{"formula": "CTGS (CTGS)", "experiment": "C33 225.1 GPa (impedance and pulse-echo), C44 41.5 GPa (impedance and pulse-echo), C66 44.2 GPa (langasite type, single crystal, 298 K, resonance-antiresonance)", "xc": "SCAN", "elastic constant C33 [GPa]": 233, "elastic constant C44 [GPa]": 32.0, "elastic constant C66 [GPa]": 40.8}
{"formula": "CdSb", "sg": "Pbca", "xc": "r²SCAN+D4", "elastic constant C33 [GPa]": 77.4, "elastic constant C44 [GPa]": 14.7, "elastic constant C66 [GPa]": 24.0}
{"formula": "CeRu4Sb12", "sg": "Im-3", "xc": "GGA-PBE", "elastic constant C33 [GPa]": 196, "elastic constant C44 [GPa]": 45.5, "elastic constant C66 [GPa]": 45.5}
{"formula": "ytterbium telluride", "sg": "Fm-3m", "xc": "LAK", "elastic constant C33 [GPa]": 99.2, "elastic constant C44 [GPa]": 22.7, "elastic constant C66 [GPa]": 22.7}
{"formula": "AgAuTe4", "sg": "P2/c", "xc": "r²SCAN0", "elastic constant C33 [GPa]": 78.9, "elastic constant C44 [GPa]": 14.9, "elastic constant C66 [GPa]": 23.6}
{"formula": "YB6", "sg": "Pm-3m", "xc": "r²SCAN", "elastic constant C33 [GPa]": 482, "elastic constant C44 [GPa]": 39.1, "elastic constant C66 [GPa]": 39.1}
{"formula": "beryllium", "sg": "P63/mmc", "experiment": "C33 336 GPa (hcp, single crystal, 298 K), C44 162.5 GPa (single crystal, 298 K, adiabatic), C66 132.8 GPa (hexagonal, single crystal, 298 K)", "xc": "r²SCAN", "elastic constant C33 [GPa]": 401, "elastic constant C44 [GPa]": 174, "elastic constant C66 [GPa]": 152}
{"formula": "dimorphite (tetraarsenic trisulfide)", "xc": "DFT-LDA", "elastic constant C33 [GPa]": 22.3, "elastic constant C44 [GPa]": 10.7, "elastic constant C66 [GPa]": 9.7}
{"formula": "chromium arsenide", "sg": "Pnma", "xc": "PBE+D3", "elastic constant C33 [GPa]": 176, "elastic constant C44 [GPa]": 58.1, "elastic constant C66 [GPa]": 134}
{"formula": "indium nitride", "experiment": "InN (P63mc): C33 265 GPa (film, grazing-incidence inelastic x-ray scattering), C44 55 GPa (film, grazing-incidence inelastic x-ray scattering), C66 58 GPa (film, grazing-incidence inelastic x-ray scattering)", "xc": "BEEF-vdW", "elastic constant C33 [GPa]": 200, "elastic constant C44 [GPa]": 46.6, "elastic constant C66 [GPa]": 53.3}
{"formula": "uvarovite (Ca3Cr2Si3O12)", "experiment": "C44 84 GPa (uvarovite, garnet, single crystal, 298 K)", "xc": "r²SCAN0", "elastic constant C33 [GPa]": 331, "elastic constant C44 [GPa]": 92.5, "elastic constant C66 [GPa]": 92.5}
{"formula": "antifluorite magnesium germanide", "sg": "Fm-3m", "experiment": "C44 47 GPa (single crystal, 298 K, adiabatic)", "xc": "B3LYP", "elastic constant C33 [GPa]": 117, "elastic constant C44 [GPa]": 45.0, "elastic constant C66 [GPa]": 45.0}
{"formula": "B2 TiCo", "sg": "Pm-3m", "experiment": "C44 68 GPa (rectangular parallelepiped resonance)", "xc": "DFT-LDA", "elastic constant C33 [GPa]": 237, "elastic constant C44 [GPa]": 59.2, "elastic constant C66 [GPa]": 59.2}
{"formula": "orthorhombic zinc monoantimonide", "sg": "Pbca", "xc": "BLYP", "elastic constant C33 [GPa]": 65.2, "elastic constant C44 [GPa]": 19.4, "elastic constant C66 [GPa]": 24.5}
{"formula": "kosmochlor (NaCrSi2O6)", "xc": "SCAN", "elastic constant C33 [GPa]": 310, "elastic constant C44 [GPa]": 76.8, "elastic constant C66 [GPa]": 105}
{"formula": "CuAu-type NbIr", "xc": "PBE0", "elastic constant C33 [GPa]": 519, "elastic constant C44 [GPa]": 134, "elastic constant C66 [GPa]": 44.5}
{"formula": "holmium orthovanadate", "sg": "I41/amd", "experiment": "C33 310.5 GPa, C44 48.5 GPa, C66 16.1 GPa", "xc": "PBE0", "elastic constant C33 [GPa]": 336, "elastic constant C44 [GPa]": 51.3, "elastic constant C66 [GPa]": 20.3}
{"formula": "titanium tin carbide MAX phase", "xc": "optB86b-vdW", "elastic constant C33 [GPa]": 273, "elastic constant C44 [GPa]": 102, "elastic constant C66 [GPa]": 93.0}
{"formula": "zinc-blende AlAs", "sg": "F-43m", "experiment": "C44 57.2 GPa (zinc blende, 300 K)", "xc": "revPBE", "elastic constant C33 [GPa]": 101, "elastic constant C44 [GPa]": 50.6, "elastic constant C66 [GPa]": 50.6}
{"formula": "C11b molybdenum disilicide", "experiment": "C33 514.5 GPa, C44 204.2 GPa, C66 193.6 GPa", "xc": "GGA-PBE", "elastic constant C33 [GPa]": 494, "elastic constant C44 [GPa]": 194, "elastic constant C66 [GPa]": 189}
{"formula": "rock salt barium sulfide", "sg": "Fm-3m", "xc": "r²SCAN+D3", "elastic constant C33 [GPa]": 104, "elastic constant C44 [GPa]": 18.8, "elastic constant C66 [GPa]": 18.8}
{"formula": "epsilon-iron monosilicide", "sg": "P213", "experiment": "C44 139.2 GPa (single crystal, 6.5 K, ultrasonic pulse-echo)", "xc": "MS2", "elastic constant C33 [GPa]": 462, "elastic constant C44 [GPa]": 186, "elastic constant C66 [GPa]": 186}
{"formula": "cubic boron arsenide", "sg": "F-43m", "experiment": "C44 149 GPa (cubic, single crystal, 298 K)", "xc": "r²SCAN0", "elastic constant C33 [GPa]": 309, "elastic constant C44 [GPa]": 168, "elastic constant C66 [GPa]": 168}
{"formula": "CaCu5-type lanthanum pentanickel", "experiment": "C33 230 GPa (hexagonal), C44 59.9 GPa (hexagonal)", "xc": "GGA-PBE", "elastic constant C33 [GPa]": 260, "elastic constant C44 [GPa]": 61.9, "elastic constant C66 [GPa]": 47.4}
{"formula": "disilicon dinitride oxide", "sg": "Cmc21", "xc": "LAK", "elastic constant C33 [GPa]": 378, "elastic constant C44 [GPa]": 152, "elastic constant C66 [GPa]": 81.8}
{"formula": "L12 CoPt3", "experiment": "C44 102 GPa (L12 ordered (Cu3Au type), single crystal, 300 K, inelastic neutron scattering)", "xc": "optB86b-vdW", "elastic constant C33 [GPa]": 320, "elastic constant C44 [GPa]": 122, "elastic constant C66 [GPa]": 122}
{"formula": "chalcopyrite copper gallium telluride", "sg": "I-42d", "xc": "rVV10", "elastic constant C33 [GPa]": 65.6, "elastic constant C44 [GPa]": 30.9, "elastic constant C66 [GPa]": 31.5}
{"formula": "Ti2AlN", "sg": "P63/mmc", "xc": "r²SCAN+rVV10", "elastic constant C33 [GPa]": 316, "elastic constant C44 [GPa]": 140, "elastic constant C66 [GPa]": 135}
{"formula": "neodymium hexaboride", "sg": "Pm-3m", "experiment": "C44 59 GPa (single crystal, 200 K, ultrasonic)", "xc": "vdW-DF-cx", "elastic constant C33 [GPa]": 467, "elastic constant C44 [GPa]": 63.7, "elastic constant C66 [GPa]": 63.7}
{"formula": "cerium hexaboride", "sg": "Pm-3m", "experiment": "C44 81 GPa (single crystal, 200 K, ultrasonic)", "xc": "rVV10", "elastic constant C33 [GPa]": 481, "elastic constant C44 [GPa]": 73.2, "elastic constant C66 [GPa]": 73.2}
{"formula": "hcp holmium", "experiment": "C33 79.6 GPa (295 K, measured values compiled by Hearmon), C44 25.9 GPa (295 K, measured values compiled by Hearmon)", "xc": "r²SCAN+rVV10", "elastic constant C33 [GPa]": 90.4, "elastic constant C44 [GPa]": 29.9, "elastic constant C66 [GPa]": 29.4}
{"formula": "layered lithium cobalt oxide", "sg": "R-3m", "xc": "MS2", "elastic constant C33 [GPa]": 241, "elastic constant C44 [GPa]": 68.0, "elastic constant C66 [GPa]": 143}